DFT results

| crystal | space group | case | functional | remark | result | experimental value |
|---|---|---|---|---|---|---|
| B2 VMn | - | - | r²SCAN | - | near-Fermi-level density of states (DOS, window half-width ≈ 0.4 eV) 0.381 states/eV per atom | - |
| bismuth-V | - | - | PBEsol | - | near-Fermi-level density of states (DOS, window half-width ≈ 0.4 eV) 0.645 states/eV per atom | - |
| InCuO | P2/c | uniaxial [100] strain of +4.5% | PBEsol | - | near-Fermi-level density of states (DOS, window half-width ≈ 0.4 eV) 0.246 states/eV per atom; strain energy 2.419 meV atom⁻¹ | - |
| vanadium dioxide | I4/mmm | spin polarisation off | PBEsol | - | near-Fermi-level density of states (DOS, window half-width ≈ 0.4 eV) 0.686 states/eV per atom; energy difference E − E_FM (reference initialized as FM) 33.35 meV per V atom | - |
| Pb₃Ge₁₃ | P3m1 | at 1 GPa | PBE | - | near-Fermi-level density of states (DOS, window half-width ≈ 0.4 eV) 0.176 states/eV per atom | - |
| MgMn₂Se₄ | Fd3̄m | lattice fixed to that of MgMn₂S₄ | LDA | - | near-Fermi-level density of states (DOS, window half-width ≈ 0.4 eV) 0.708 states/eV per atom; DOS spin polarization near E_F -73.83 %; maximum local spin moment 1.916 Bohr magnetons | - |
| Fe₂Ga | Cmmm | at 12 GPa | PBEsol | - | near-Fermi-level density of states (DOS, window half-width ≈ 0.4 eV) 0.906 states/eV per atom; maximum local spin moment 1.768 Bohr magnetons | - |
| hexagonal Mn5Si3 | P63/mcm | - | AM05 | - | near-Fermi-level density of states (DOS, window half-width ≈ 0.4 eV) 0.974 states/eV per atom; DOS spin polarization near E_F -0.74 %; maximum local spin moment 2.715 Bohr magnetons | ordered moment = 2.3 μB (for Mn, the largest of the sites' moments) |
| titanium ditelluride | Fd3̄m | - | PBEsol | - | near-Fermi-level density of states (DOS, window half-width ≈ 0.4 eV) 0.510 states/eV per atom | - |
| filled skutterudite LaRu₄P₁₂ | - | uniaxial [001] strain of +1% | WC | - | near-Fermi-level density of states (DOS, window half-width ≈ 0.4 eV) 0.219 states/eV per atom | - |
| MnRu2Al | I4/mmm | - | PBEsol | - | near-Fermi-level density of states (DOS, window half-width ≈ 0.4 eV) 0.459 states/eV per atom; maximum local spin moment 2.415 Bohr magnetons | - |
| Sn₂Si₄C₅Ge | P3m1 | (0001) in-plane biaxial strain of +1% | rev-vdW-DF2 | - | near-Fermi-level density of states (DOS, window half-width ≈ 0.4 eV) 0.169 states/eV per atom; strain energy 3.169 meV atom⁻¹; average in-plane normal stress (+ tensile, − compressive) 3.590 GPa | - |
| Au₄Ag₂Pd₃Sb₃ | P3m1 | lattice fixed to that of Au₄Cu₂Pd₃Sb₃ | PBE | - | near-Fermi-level density of states (DOS, window half-width ≈ 0.4 eV) 0.471 states/eV per atom | - |
| CdSn₅Se₆ | Cmm2 | - | rev-vdW-DF2 | - | near-Fermi-level density of states (DOS, window half-width ≈ 0.4 eV) 0.191 states/eV per atom | - |
| Mo₂TaNbO₈ | Cmm2 | (001) in-plane biaxial strain of -1.5% | LDA | - | near-Fermi-level density of states (DOS, window half-width ≈ 0.4 eV) 0.387 states/eV per atom; strain energy 4.151 meV atom⁻¹; average in-plane normal stress (+ tensile, − compressive) -3.066 GPa | - |
| Ge₄Si₅C₃ | P3m1 | - | PBE | doubtful | near-Fermi-level density of states (DOS, window half-width ≈ 0.4 eV) 0.139 states/eV per atom | - |
| PbSi₅Ge₆ | P3m1 | uniaxial [0001] strain of -1.5% | PBE | - | near-Fermi-level density of states (DOS, window half-width ≈ 0.4 eV) 0.132 states/eV per atom; strain energy 2.222 meV atom⁻¹; uniaxial stress σ (positive in tension) -2.039 GPa | - |
| HfTi5N6 | P-31m | on the lattice of HfMo5N6 | r2SCAN+SOC | - | near-Fermi-level density of states (DOS, window half-width ≈ 0.4 eV) 0.574 states/eV per atom | - |
| MoCoAl₁₀ | R3̄ | (0001) in-plane biaxial strain of +1.6% | PBEsol | - | near-Fermi-level density of states (DOS, window half-width ≈ 0.4 eV) 0.471 states/eV per atom; strain energy 4.162 meV atom⁻¹; average in-plane normal stress (+ tensile, − compressive) 2.778 GPa | - |
| Cu2Sc3GaO8 | R-3m | +1.5% biaxial strain in the (11-20) plane | r²SCAN | doubtful: the cells may differ in a second way, such as a distortion that only some of them made, so their differences needn't come from the stated change | near-Fermi-level density of states (DOS, window half-width ≈ 0.4 eV) 0.237 states/eV per atom; DOS spin polarization near E_F -91.99 %; maximum local spin moment 0.691 Bohr magnetons; strain energy 9.346 meV atom⁻¹; average in-plane normal stress (+ tensile, − compressive) 0.124 GPa | - |
| Si₈GeCSn₆ | Cm | uniaxial [001] strain of +1.6% | PBE | - | near-Fermi-level density of states (DOS, window half-width ≈ 0.4 eV) 0.210 states/eV per atom; strain energy 0.966 meV atom⁻¹; uniaxial stress σ (positive in tension) 0.890 GPa | - |
| Hf2Zr5N7 | C2/m | - | PBEsol | - | near-Fermi-level density of states (DOS, window half-width ≈ 0.4 eV) 0.313 states/eV per atom | - |
| Zr₂Ti₂Hf₃Si₅ | C2 | at 1.5 GPa | PBEsol | - | near-Fermi-level density of states (DOS, window half-width ≈ 0.4 eV) 0.696 states/eV per atom | - |
| TaVO₄ | P4̄2₁m | - | LDA | - | near-Fermi-level density of states (DOS, window half-width ≈ 0.4 eV) 0.366 states/eV per atom; DOS spin polarization near E_F 85.58 %; maximum local spin moment 1.681 Bohr magnetons | - |